Calculated properties

Within HSE06@PBE, a neutral Zn self-interstitial in MgZnGe2O6 in No. 146 (supercell size: 40 atoms) is found to have a calculated largest spacing between adjacent energy levels near the Fermi level of 2.961 eV and a calculated occupied-unoccupied gap of 1.912 eV.
A neutral Ti-on-Ba antisite defect in Ba2ZrTiO6 in No. 225 (supercell size: 30 atoms) was studied in PBE+U (remark: doubtful: the moment doesn't fit the electron count, so bands are partly filled on this k-mesh), where its calculated largest spacing between adjacent energy levels near the Fermi level equals 1.194 eV and its calculated occupied-unoccupied gap equals 0.000 eV. Experiment gives undoped Ba2ZrTiO6 (alloy, Pm-3m) a band gap of 3.3 eV (diffuse reflectance).
C substituting for N (site 4 of 8) in Ge2SiN4 in Pm (1 in 16) was studied in DFT-PBEsol, where its calculated largest spacing between adjacent energy levels near the Fermi level equals 1.759 eV and its calculated occupied-unoccupied gap equals 0.393 eV.
A Fe atom occupying a Zn lattice site (site 3 of 5) in MgZn5O6 in No. 8 (with 10% iron) was studied in DFT-r2SCAN (remark: doubtful: the moment doesn't fit the electron count, so bands are partly filled on this k-mesh), where its calculated largest spacing between adjacent energy levels near the Fermi level equals 1.130 eV and its calculated occupied-unoccupied gap equals 0.000 eV.